Calculated properties

According to PBEsol, tetragonal MnFeNi (I4mm) has a magnetization M of 0.00 μB per atom.

At the PET-OMAD-S (machine-learned potential) level, tetragonal Ca2Ni6P5 (I4/mmm) shows an atomic volume of 13.3 A^3/atom.

At the PBEsol level, hexagonal NbW3S8 (P-6m2) shows an electronic density of states near the Fermi level (within about 0.4 eV) of 0.189 states/eV per atom.

According to HSE06@PBE, monoclinic InAlO3 (Cm) has a calculated direct band gap of 3.733 eV.

At the PET-OMat-S+D3(BJ) (machine-learned potential) level, monoclinic SnPtS4 (C2/m) shows a Hill shear modulus of 23.34 GPa, a Young's modulus (Voigt–Reuss–Hill average) of 58.27 GPa and a ν (Hill average) of 0.248.

At the PBE level, trigonal Ti2CN (P-3m1) (+2.25% uniaxial strain along [0001], other dimensions held) shows an electronic density of states near the Fermi level (within about 0.2 eV) of 0.408 states/eV per atom, an average electron speed at the Fermi level of 3.787 10⁵ m/s, an energy difference ΔE with respect to the unstrained lattice of 8.409 meV atom⁻¹ and a uniaxial stress σ (positive in tension) of 12.08 GPa.

Experimentally, Ag2Se (P212121) has a volume of 19.86 Å³/atom (290 K, diffraction). According to PBEsol, tetragonal silver(I) selenide (I4/mmm) has an atomic volume of 20.8 A^3/atom.

According to PBEsol, Rb2BiPb3 (R-3m) (on the lattice of K2BiPb3) (remark: doubtful) has an electronic density of states near the Fermi level (within about 0.2 eV) of 0.499 states/eV per atom.